DFT results

ZrFeAs (Pnma) by PBE -> volume 15.3 Å³ per atom
BaSrRu2O6 (P4/mmm), -4.5% equibiaxial strain in (001) by SevenNet-l3i5 (machine-learned potential) -> volume 12.4 Å³ per atom
WTeO6 (P4/mmm), pressure: 3 GPa by PET-MAD-S 1.6 (machine-learned potential) -> volume 13.4 Å³ per atom
In3Sb3SeTe8 (Cm), -0.8% equibiaxial strain in (001) by PBE+D3(BJ) -> volume 30.1 Å³ per atom
Ta6C5 (C2/m) by r²SCAN -> volume 12.0 Å³ per atom
B27 iron monoboride, +1% equibiaxial strain in (001) by PBE -> volume 8.1 Å³ per atom [experimental value: unstrained FeB (Pnma): volume = 8.23 Å³/atom (300 K, diffraction)]
AuAgI2 (R3m) by PBEsol -> volume 33.4 Å³ per atom
SnSTe (F-43m) by MACE-MPA-0 (machine-learned potential) -> volume 29.4 Å³ per atom